formula & symmetry & functional & calculated energy gap [eV] & expt. \\
\hline
HfN$_{2}$Zn & Pmc2$_{1}$ & r²SCAN & 2.60 & - \\
Br$_{3}$KMg & R3m & DD-r²SCANH with spin-orbit coupling & 6.28 & - \\
BeLi$_{2}$O$_{2}$ & P2$_{1}$/c & HSE & 7.56 & - \\
Li5Lu5Mg2O12 & I-4m2 & r²SCANh & 5.52 & - \\
O$_{5}$PbSr$_{4}$ & P2$_{1}$/m & HSE & 3.79 & - \\
MnFeCoNi5 & Pmmm & r²SCAN & 0.00 & - \\
hexagonal Br$_{3}$La & P6$_{3}$/m & HSE & 4.63 & band gap = 5.9 eV \\
ordered Mg$_{0.75}$Cd$_{0.25}$S & P$\bar{4}$3m & r²SCAN+rVV10 & 3.27 & - \\
Au$_{4}$GdPt & R3m & r²SCAN & 0.00 & - \\
MgPt2Ga & I4/mmm & r²SCAN & 0.00 & - \\
Ag$_{5}$Al$_{2}$Fe$_{3}$O$_{10}$ & Pm & r²SCAN & 0.87 & - \\
GaO$_{3}$Sb & R$\bar{3}$ & r²SCAN+rVV10 & 3.28 & - \\
Ca$_{2}$MgP$_{2}$ & P2$_{1}$/c & r²SCAN & 1.83 & - \\
Cl$_{3}$CsTl & Fm$\bar{3}$m & HSE & 1.68 & Cl3CsTl (perovskite): optical gap = 2.5 eV (approximate value) \\
HgRaSe$_{2}$ & Pmc2$_{1}$ & HSE & 1.54 & - \\
Lu3InO6 & R3 & r²SCAN+U & 3.77 & - \\
CaRb$_{2}$Si$_{4}$ & P2$_{1}$/m & r²SCAN & 1.67 & - \\
AgNa$_{2}$Sb & F$\bar{4}$3m & r²SCAN & 0.08 & - \\
H$_{6}$TcZr$_{2}$ & I4/mmm & GGA-PBEsol & 0.00 & - \\
ordered BiI$_{0.5}$Br$_{0.5}$ & C2/m & HSE & 0.91 & BiI0.5Br0.5 (alloy, C2/m): band gap = 0.1 eV (77 K, laser ARPES on cleaved) \\
F$_{6}$FeIPb$_{2}$ & P321 & r²SCAN+U & 1.57 & - \\
HfNNaO & R3m & G0W0 with spin-orbit coupling & 5.17 & - \\
Ba$_{4}$CrF$_{10}$ & P$\bar{1}$ & r²SCAN+U & 2.97 & - \\
HgP2N4 & I-4 & HSE & 3.57 & - \\